First-principles data

TiSn [Pnma] by PBEsol → volume 19.7 Å³ per atom
Li$_2$RuSc$_3$ [P4/mmm] by PET-OMat-S (machine-learned potential) → volume 20.5 Å³ per atom
Ga$_2$InP$_2$Sb [Imm2], uniaxial strain ε = -1.5% along [010] by PBEsol → lowest Γ-point phonon frequency excluding acoustic modes (imaginary reported as negative) 38.68 cm⁻¹
Cd$_2$Cu$_2$MgSr [P$\bar{3}$m1] by HSE06 → volume 22.8 Å³ per atom
PCl3 [P63], at 1 GPa by rVV10 → volume 26.1 Å³ per atom
In$_2$NaKBr$_4$ [P2/m] by HSE06 → volume 35.0 Å³ per atom
La2Au [Immm] by BLYP → ΔH$_f$ -0.45 eV atom⁻¹
Fe$_3$Ge [Fm$\bar{3}$m], (110) in-plane biaxial strain of +3% by HSE06 (remark: doubtful: the cells may be in different spin or electronic states, so their differences needn't come from the stated change) → volume 12.8 Å³ per atom; vs lab value: unstrained Fe3Ge (P63/mmc): volume 12.21 Å³/atom (diffraction)